DFT results

According to DFT (r2SCAN), Sr₂Pd₃Sn₅ [Ibam] has a phonon-limited electrical resistivity at 300 K in the lowest-resistivity direction of 34.76 μΩ·cm.

According to DFT (r2SCAN), samarium disilicate [P2₁/c] has a volume per atom of 12.0 Å3/atom. In experiments on Sm2Si2O7 (P41), the volume is 12.43 Å³/atom (diffraction).

At the Boltzmann equation in r²SCAN+rVV10 level, HfGeO4 [I41/a] shows a relative coherence contribution to the lattice thermal conductivity at 300 K (BTE, r2SCAN) of 3.00 %, a κph anisotropy ratio (max/min, 300 K, r2SCAN-BTE) of 1.38, a smallest principal value of the lattice thermal conductivity tensor at 300 K from the Boltzmann transport equation with r²SCAN of 10.55 W/m·K, an average phonon broadening relative to mode frequency at 300 K from the BTE with the r2SCAN functional of 1.00 % and an average κL at 300 K (BTE, r2SCAN) of 13.24 W/m·K.

According to hybrid DFT (HSE06), BiInTe [P2₁/m] has a theoretical direct gap Eg^dir of 1.05 eV, a mass density of 7.01 g/cm^3 and an E_hull (compound itself excluded from the hull) of 13 meV atom⁻¹.

According to DFT (r2SCAN), BaTaSe₃ (101̄0) [P6₃/mmc] has a WF of 3.20 eV.

According to hybrid DFT (HSE06), SrSc2O4 [Cmcm] has a theoretical direct gap Eg^dir of 4.58 eV.

At the DFT (r2SCAN) level, Y₃ONS₂ [C2/m] shows a bulk elastic modulus of 90 GPa.

At the DFT (r2SCAN) level, YSc(BO₃)₂ [R3̄] shows a mass density of 3.83 g/cm^3, an E_hull (compound itself excluded from the hull) of 11 meV atom⁻¹ and a cohesive energy per atom of 7.07 eV atom⁻¹.